Computed values

Crystal, Symmetry, Theory, Atomic volume [Å³ per atom], lab value
La2ScAlO6, R-3, MACE-MPA-0+D3(BJ) (machine-learned potential), 12.0, -
MoO3-II, P2_1/m, rev-vdW-DF2, 12.8, MoO3 (Pnma): volume 12.68 Å³/atom (diffraction)
HfGeZrTiO8, I-4, PBEsol, 10.4, -
BN, P-6m2, LDA, 8.6, BN (F-43m): volume 5.91 Å³/atom (diffraction)
ordered Hg0.5Zn0.5O, C2, MACE-MPA-0+D3(BJ) (machine-learned potential), 14.8, -
Ta2O5, Cmmm, SevenNet-0 (machine-learned potential), 14.1, Ta2O5 (Pmmm): volume 12.73 Å³/atom (diffraction)
Al6As4BiSb, C222, PBEsol, 25.2, -
ordered In0.75Al0.25As0.5Sb0.5, Cm, PBE, 31.1, -
ordered Al0.8Ga0.2P0.6As0.4, Cm, MACE-MPA-0 (machine-learned potential), 21.8, -
MgPbO2, P4mm, PBE+D3(BJ), 16.8, -
FeSi-type OsSi, P213, PBE, 13.8, volume 13.22 Å³/atom (diffraction)
PAsO4, Pnma, rev-vdW-DF2, 12.5, volume 12.71 Å³/atom (diffraction)
Co5Ge2Si3, P4/mmm, MACE-MPA-0 (machine-learned potential), 11.1, -
Co2TiSnO6, R3, rigid-ion Morse (force field), 11.0, -
RuPtRh2Ni2, C2/m, PBEsol, 12.8, -
Zn3CdSe4, P-43m, PBEsol, 23.7, -